Computed values

PET-MAD-S 1.6 (machine-learned potential) gives HfN6NbZr4 (Cm, no. 8) a compression modulus of 216 GPa.

PBEsol gives ε-Cu3Sn (Pmmn, no. 59) an electronic density of states near the Fermi level (within about 0.2 eV) of 0.266 states/eV per atom.

HSE06 gives olivine-type lithium manganese arsenate (remark: not the ground state) a magnetic moment per atom of 0.71 μ_B/atom.

PBEsol gives C4SiSn3 (P-43m, no. 215) (+1.5% (001) biaxial strain, out-of-plane dimension fixed) a softest optical mode frequency at q = 0 (negative if unstable) of 137.9 1/cm, an average ε∞ of 9.581 and a mean long-wavelength refractive index of 3.095.

PET-MAD-S 1.6 (machine-learned potential) gives AsB3NP (P3m1, no. 156) a formation energy per atom of -0.10 eV/atom.

PET-MAD-S 1.6 (machine-learned potential) gives AgAuSn2 (P-3m1, no. 164) an atomic volume of 23.2 A^3/atom.

PBEsol gives L12 Au3Ni (at p = 4 GPa) a calculated band gap Eg of 0.00 eV.

GFN1-xTB (tight binding) predicts that CuPt-ordered AsGa2P (R3m, no. 160) has a G_VRH of 33.62 GPa, a Young's modulus E in the Hill approximation of 85.59 GPa, a C11 of 113.8 GPa, a C12 of 42.67 GPa, a C13 of 33.53 GPa and a C33 of 119.0 GPa.

EAM (force field) gives Fe2Ni5Pt (Pmm2, no. 25) (uniaxially strained by +2% along [001]) an atomic volume of 11.3 A^3/atom.

rev-vdW-DF2 predicts that Mo4S3Te5 (Cm, no. 8) (uniaxially strained by -2.25% along [100]) has an atomic volume of 22.2 A^3/atom.

Measurements on AlSb (F-43m) find a shear modulus of 31.9 GPa, a Young's modulus of 83 GPa (polycrystal, 298 K), a C11 of 89.4 GPa (ZnS type, single crystal, adiabatic), a C12 of 44.2 GPa (300 K) and a C44 of 41.6 GPa (cubic ZnS structure). LDA predicts that zinc blende aluminum antimonide has a G_VRH of 32.23 GPa, a Young's modulus E in the Hill approximation of 81.24 GPa, a C11 of 86.77 GPa, a C12 of 41.38 GPa and a C44 of 40.77 GPa.

PET-OMAD-S (machine-learned potential) predicts that beryllium (Be) (P63/mmc, no. 194) (at p = 16 GPa) (remark: without LO-TO splitting) has a highest phonon wavenumber at q = 0 (without LO–TO splitting) of 817 1/cm.

PBEsol predicts that MgZnO2 (Cm) (Cm order with 50% unlike pairs) has a relative energy taking the Cm atomic ordering with 56% unlike-species pairs as zero of 0.525 meV per atom.

SevenNet-l3i5 (machine-learned potential) gives VHfCN (R3m) (-1.5% biaxial strain in the (0001) plane, other dimensions held) an E_strained − E_unstrained of 11.06 meV per atom and a half-trace of the in-plane stress tensor (compression negative) of -11.59 GPa.

PBE+D3(BJ) predicts that 1T-titanium diselenide (P-3m1, no. 164) ((0001) in-plane biaxial strain of -1%) has an electronic density of states near the Fermi level (within about 0.2 eV) of 0.320 states/eV per atom, an average Fermi velocity of 4.398 10⁵ m/s, an E_strained − E_unstrained of 1.974 meV per atom and a half-trace of the in-plane stress tensor (compression negative) of -1.368 GPa.

EAM (force field) gives TiMoCu2 (P4mm) (remark: doubtful: it relaxed to a cell whose proportions differ from the given one's by over 8%; without LO-TO splitting) a highest phonon wavenumber at q = 0 (without LO–TO splitting) of 245 1/cm.

SevenNet-0 (machine-learned potential) gives 4H-SiC (P63mc) (+3% biaxial strain in the (0001) plane) an E_strained − E_unstrained of 26.82 meV per atom and a half-trace of the in-plane stress tensor (compression negative) of 13.08 GPa.

r2SCAN gives CuNiSeTe (Pmm2, no. 25) (remark: doubtful: it includes the strain energy of another functional's geometry) a formation energy per atom of -0.12 eV/atom.

PET-OMAD-S (machine-learned potential) predicts that C2GeSi3 (P3m1, no. 156) has an atomic volume of 13.0 A^3/atom.

Experimentally, LaOCl (P4/nmm) has a volume of 19.47 Å³/atom (293 K, diffraction). SCAN predicts that lanthanum oxychloride (LaOCl) (P4/nmm, no. 129) has an atomic volume of 19.5 A^3/atom.

r2SCAN predicts that tantalum nitride (TaN) (Fm-3m, no. 225) (constrained to the VN lattice) has an electronic density of states near the Fermi level (within about 0.2 eV) of 0.297 states/eV per atom and an average Fermi velocity of 12.52 10⁵ m/s.

HSE03 gives a two-dimensional crystal of Pb2SeTe an EA of 3.39 eV.

PBEsol predicts that C6Si5Sn (P3m1, no. 156) ((10-10) in-plane biaxial strain of -1.2%) has a CBM effective mass of 0.41 m₀.

PBE gives AlMg3 (Pm-3m, no. 221) an electronic density of states near the Fermi level (within about 0.2 eV) of 0.405 states/eV per atom, an average Fermi velocity of 10.07 10⁵ m/s, a G_VRH of 24.58 GPa, a Young's modulus E in the Hill approximation of 62.53 GPa, a C11 of 72.45 GPa and a C12 of 32.35 GPa.